Calculated properties

| compound | space group | method | remark | result | lab value |
|---|---|---|---|---|---|
| Ti6In2O | Fm-3m | SevenNet-l3i5 (machine-learned potential) | - | Hill-averaged shear modulus G$_H$ 38.99 GPa; E$_{Hill}$ 106.2 GPa; C$_{11}$ 164.5 GPa; C$_{12}$ 109.9 GPa; C$_{44}$ 49.50 GPa; Poisson's ratio (Voigt–Reuss–Hill average) 0.362 | - |
| Mo$_3$W$_4$C$_7$ | P$\bar{6}$m2, No. 187 | PET-MAD-S 1.6 (machine-learned potential) | - | Hill-averaged shear modulus G$_H$ 200.9 GPa; E$_{Hill}$ 495.2 GPa; C$_{11}$ 556.1 GPa; C$_{12}$ 161.3 GPa; C$_{13}$ 162.6 GPa; C$_{33}$ 709.5 GPa | - |
| Ca4AuAgN2 | Amm2 | SevenNet-l3i5+D3(BJ) (machine-learned potential) | - | Hill-averaged shear modulus G$_H$ 30.46 GPa; E$_{Hill}$ 78.25 GPa; Poisson's ratio (Voigt–Reuss–Hill average) 0.284; longitudinal acoustic velocity (polycrystalline average) 4.377 km s⁻¹; transverse elastic wave velocity in the polycrystal 2.403 km s⁻¹; θ$_D$ from elastic constants 296.8 K | - |
| Nb5SiAs2 | I4/mcm | PET-MAD-S 1.6 (machine-learned potential) | - | Hill-averaged shear modulus G$_H$ 84.02 GPa; E$_{Hill}$ 215.9 GPa; C$_{11}$ 338.2 GPa; C$_{12}$ 96.82 GPa; C$_{13}$ 96.42 GPa; C$_{33}$ 261.1 GPa | - |
| OsNaO$_3$ | Pnma, No. 62 | MACE-MPA-0 (machine-learned potential) | - | Hill-averaged shear modulus G$_H$ 69.41 GPa; E$_{Hill}$ 179.8 GPa; Poisson's ratio (Voigt–Reuss–Hill average) 0.295; longitudinal acoustic velocity (polycrystalline average) 5.531 km s⁻¹; transverse elastic wave velocity in the polycrystal 2.981 km s⁻¹; θ$_D$ from elastic constants 444.0 K | Debye temperature = 462 K (from the low-temperature heat capacity, on a compressed powder) |
| KNaH2 | P4/mmm | DFT (LDA) | - | Hill-averaged shear modulus G$_H$ 15.60 GPa; E$_{Hill}$ 37.56 GPa; mixing energy relative to KH and NaH in the Fm$\bar{3}$m structure 52.96 meV per atom; Poisson's ratio (Voigt–Reuss–Hill average) 0.204; longitudinal acoustic velocity (polycrystalline average) 5.187 km s⁻¹; transverse elastic wave velocity in the polycrystal 3.163 km s⁻¹ | - |
| InHfZr4N4 | Cm | PET-MAD-S 1.6 (machine-learned potential) | - | Hill-averaged shear modulus G$_H$ 72.71 GPa; E$_{Hill}$ 189.4 GPa; highest phonon frequency at q = 0 for the cell used in the calculation 570.9 cm⁻¹; mixing energy relative to InHf$_5$N$_4$ and InZr$_5$N$_4$ in the C2/m structure -0.219 meV per atom; Poisson's ratio (Voigt–Reuss–Hill average) 0.303; longitudinal acoustic velocity (polycrystalline average) 5.679 km s⁻¹ | - |
| Al$_3$PAsSb | C222$_1$, No. 20 | MACE-MPA-0 (machine-learned potential) | - | Hill-averaged shear modulus G$_H$ 35.92 GPa; E$_{Hill}$ 92.91 GPa; Poisson's ratio (Voigt–Reuss–Hill average) 0.293; empirically estimated Vickers hardness 5.424 GPa; longitudinal acoustic velocity (polycrystalline average) 5.893 km s⁻¹; transverse elastic wave velocity in the polycrystal 3.186 km s⁻¹ | - |
| Rb2NbF2Br4 | C2/m | PET-MAD-S 1.6 (machine-learned potential) | - | Hill-averaged shear modulus G$_H$ 6.36 GPa; E$_{Hill}$ 16.02 GPa; Poisson's ratio (Voigt–Reuss–Hill average) 0.258; longitudinal acoustic velocity (polycrystalline average) 2.270 km s⁻¹; transverse elastic wave velocity in the polycrystal 1.296 km s⁻¹; θ$_D$ from elastic constants 137.6 K | - |
| Cu$_7$Ni$_2$ | P$\bar{3}$1m, No. 162 | EAM (force field) | - | Hill-averaged shear modulus G$_H$ 55.74 GPa; E$_{Hill}$ 148.5 GPa; C$_{11}$ 244.6 GPa; C$_{12}$ 109.4 GPa; C$_{13}$ 87.86 GPa; C$_{33}$ 269.6 GPa | - |
| Bi2SbTe | R-3m | PET-MAD-S 1.6 (machine-learned potential) | doubtful: it relaxed to a cell whose proportions differ from the given one's by over 8% | Hill-averaged shear modulus G$_H$ 20.44 GPa; E$_{Hill}$ 54.80 GPa; C$_{11}$ 84.95 GPa; C$_{12}$ 35.35 GPa; C$_{13}$ 51.01 GPa; C$_{33}$ 71.09 GPa | - |
| Ga$_2$In$_4$Sb$_5$P | C2, No. 5 | PET-OMat-S (machine-learned potential) | - | Hill-averaged shear modulus G$_H$ 10.28 GPa; E$_{Hill}$ 28.38 GPa; highest phonon frequency at q = 0 for the cell used in the calculation 190.5 cm⁻¹; Poisson's ratio (Voigt–Reuss–Hill average) 0.381; longitudinal acoustic velocity (polycrystalline average) 2.854 km s⁻¹; transverse elastic wave velocity in the polycrystal 1.253 km s⁻¹ | - |